First-principles data

## Ca₂PF [#59]
r2SCAN meta-GGA results
lowest optical phonon at the zone centre (negative if imaginary): 97.46 cm⁻¹
mean lattice thermal conductivity at 300 K: 6.735 W/(m K)
mean lattice thermal conductivity at 300 K with a single isotope of each element: 6.823 W/(m K)

## La₂PtSe (lanthanum platinum selenide) [#166]
r2SCAN meta-GGA results
phonon-limited resistivity at 300 K: 62 μΩ cm

## ScSn₂TaO₆ (scandium tin tantalum oxide) [#38]
DFT (PBEsol) results
hole mass (harmonic mean over directions): 0.548 m_e
shear modulus (Hill average): 42.25 GPa
Young's modulus (Hill average): 112.5 GPa
Poisson's ratio (Hill average): 0.332
longitudinal speed of sound in a polycrystal: 4.953 km/s

## ordered RbSrAs₀.₅Sb₀.₅ [#99], using the Rb₂Ca₂AsSb cell parameters
M06 results
calculated band gap: 2.5 eV

## TlSeO₃F [#11]
r2SCAN+D3(BJ)-ATM results
hole mass (harmonic mean over directions): 1.559 m_e
highest zone-centre vibration of the computed cell: 828.2 cm⁻¹

## CaAl₂Te₄ (calcium aluminum telluride) [#97]
PET-OMAD-S (machine-learned potential) results
lowest optical phonon at the zone centre (negative if imaginary): 46.99 cm⁻¹
mean lattice thermal conductivity at 300 K: 1.298 W/(m K)
lattice thermal conductivity across the c axis at 300 K: 0.798 W/(m K)
lattice thermal conductivity along the c axis at 300 K: 2.296 W/(m K)
mean lattice thermal conductivity at 300 K with a single isotope of each element: 1.306 W/(m K)

## barium indium oxide [#12]
HSE06 hybrid DFT results
calculated band gap: 3.2 eV
experiment: Ba2In2O5 (Ima2): optical gap 2.94 eV (at an unstated temperature, by diffuse reflectance spectroscopy, on a polycrystal)

## ordered Ta₀.₂₅Nb₀.₇₅Se₂ [#166]
rVV10 results
bulk modulus: 40 GPa